First-principles data

1. RuSeTe(100) slab [Pmn2_1, no. 31], 3.9 Å slab: LDA work function 4.88 eV
2. MoW(010) slab [Imma, no. 74], 8.9 Å slab: PBE work function 4.86 eV
3. Ta [Im-3m], (001) surface, 11.5 Å film: r2SCAN work function 3.85 eV [observed: work function = 4.15 eV (single crystal, (001) face)]
4. WTe2, sheet: r2SCAN+rVV10 work function 4.53 eV
5. Zr3CN2(10-10) slab [P-3m1, no. 164], 11.3 Å slab: PBE work function 3.55 eV
6. Zr2HfCN2(001) slab [Immm, no. 71], 9.8 Å slab: PBE work function 2.49 eV
7. FeSi-type RuGe(001) slab, 9.7 Å slab: r2SCAN+rVV10 work function 4.67 eV
8. L10 MnGa [P4/mmm], (110) surface, 9.4 Å film: LDA work function 4.69 eV
9. NiCoFe(010) slab [Imm2, no. 44], 5.2 Å slab: LDA work function 5.11 eV
10. Ta2V [Fmmm], (001) surface, 13.3 Å film: LDA work function 4.63 eV
11. Hf4AgIn [C2/m], (100) surface, 5.8 Å film: PBE work function 3.84 eV
12. PtIr3(001) slab [Pmmn, no. 59], 10.9 Å slab: PBEsol work function 4.97 eV
13. AlB2-type niobium diboride(10-11) slab, 16.6 Å slab: PBEsol work function 4.47 eV [observed: NbB2 (P6/mmm): work function = 4.07 eV (298 K)]
14. BiSbSTe2 [R3m, no. 160], 2D form, 3 ML: LDA (remark: doubtful) work function 4.36 eV
15. Sc2BC2, (110) slab, thickness ~9 Å, Be replacing the outermost Sc atoms: vdW-DF-C09 work function 5.62 eV
16. HfZrSn2Se8, sheet: PBE work function 5.85 eV
17. rock-salt CdS [Fm-3m], (110) surface, 5.7 Å film: PBE work function 4.90 eV [observed: CdS (P63mc): work function = 4.7 eV]
18. orthorhombic palladium diselenide(100) slab [Pbca, no. 61], 12.6 Å slab: r2SCAN work function 5.08 eV [observed: PdSe2 (puckered pentagonal layered, Pbca): work function = 4.88 eV (film, 20 layers, Kelvin probe force microscopy)]
19. PtBaSb(11-20) slab [P-6m2, no. 187], 6.8 Å slab: PBEsol work function 3.44 eV
20. Pt2LaGeSi, (010) slab, ~11 Å thick ({100} of the parent tetragonal lattice): PBEsol work function 4.08 eV
21. 2H-tantalum disulfide, 2D form, 5 ML: PBE work function 6.01 eV [observed: TaS2 (P63/mmc): work function = 5.6 eV]
22. Co3Cu [I4/mmm], (100) surface, 7.0 Å film: PBEsol work function 4.81 eV
23. WSiC2 [R3m], (11-20) surface, 9.3 Å film: rev-vdW-DF2 work function 4.78 eV
24. SrCdAlSi2 [P3m1], (11-20) surface, 6.5 Å film: PBE work function 3.65 eV